DFT results

rock-salt CdTe (#225); DFT-PBEsol; V/N 27 Å³/atom [experiment: CdTe (F-43m): volume 34.01 Å³/atom (diffraction)]
ScInSi$_{2}$ (#164); AM05 (remark: doubtful: it includes the strain energy of another functional's geometry); E$_{f}$ -0.2 eV per atom
Nb$_{10}$Mo (#12); hybrid DFT (HSE06); computed bandgap energy 0.0 eV
RuCoNi$_{2}$Si$_{8}$ (#166), at a pressure of 3 GPa; PBEsol+DMFT; largest persistent d-electron local moment in the paramagnet 0.054 μ_B; maximum short-time (τ = 0) d-shell moment 1.336 μ_B; effective mass enhancement 1.054
Ga$_{3}$AlBSb$_{5}$ (#160); PET-OMAD-S (machine-learned potential); frequency of the lowest Γ-point optical mode (negative values denote imaginary frequencies) 32.48 1/cm
RhIrAl (#69); DFT (r2SCAN) (remark: doubtful: it includes the strain energy of another functional's geometry); E$_{f}$ -0.4 eV per atom
Y$_{5}$O$_{7}$ (#12); DFT-PBEsol; V/N 13 Å³/atom
α-Sr$_{2}$VO$_{4}$, (100) in-plane biaxial strain of -1%; PBEsol+DMFT; largest persistent d-electron local moment in the paramagnet 0.694 μ_B; maximum short-time (τ = 0) d-shell moment 1.575 μ_B; effective mass enhancement 2.165